First-principles data

Al6P3AsSb2 (P3m1); r²SCAN (remark: doubtful); electron effective mass m* 0.25 m₀
Sc2As2STe5 (R3m); r2SCAN+rVV10; theoretical lowest direct bandgap 1.027 eV
InGa3SbAs3 (Amm2); GGA-PBEsol; theoretical E_g 0.00 eV
Ta7W (Cmmm); GGA-PBEsol (remark: without LO-TO splitting); highest optical phonon frequency at Γ 178 cm⁻¹
ferrous sulfide (P4/nmm), uniaxial strain ∥ [100]: +2%, transverse dimensions constant; HISS; theoretical E_g 0.00 eV; vs lab value: unstrained FeS (phase not stated): band gap = 0.1 eV
MgPtCu4 (F-43m); PET-OMAD-S (machine-learned potential); V/N 12.9 Å³/atom
In4GaP2Sb3 (R3m); BEEF-vdW (remark: without LO-TO splitting); highest optical phonon frequency at Γ 314 cm⁻¹
scheelite-type scandium vanadate, under biaxial strain of -1.5% in the (001) plane; r2SCANh; V/N 10.2 Å³/atom; vs lab value: unstrained ScVO4 (I41/amd): volume = 11.72 Å³/atom (diffraction)
PtIr2Cu3 (P-6m2), under biaxial strain of +2.25% in the (0001) plane; GGA-PBEsol; lowest ω_opt(Γ) (< 0 if imaginary) 44.78 cm⁻¹
Ti2MoAl (P4/mmm); WC; electronic DOS in a window of about ±0.2 eV centered on the Fermi energy 0.660 states/eV per atom; mean carrier speed at the Fermi energy 3.566 10⁵ m/s
V4GaGe (P4/mmm), under biaxial strain of +2% in the (001) plane; SevenNet-l3i5 (machine-learned potential); lowest ω_opt(Γ) (< 0 if imaginary) 103.3 cm⁻¹
In5AlN3P3 (P3m1); LDA; heat of formation -0.18 eV per atom
GeTeH2 (Cm); r2SCAN+rVV10; mass density 3.421 g/cc; mean nearest-neighbour (NN) spacing 1.739 Å; a 6.753 Å; lattice constant b 3.898 Å; cell angle beta (conventional cell) 107.9 deg; average of the 3 shortest interatomic distances from the Te site 2.732 Å
Rb2NaTeH (P4/mmm); PET-OMat-S (machine-learned potential); V/N 32.2 Å³/atom
Ba2Rh2Zn (R-3m), under biaxial strain of -1.6% in the (0001) plane; HSE; theoretical E_g 0.00 eV
GeSSe (P21/c); rVV10; electron effective mass m* 0.60 m₀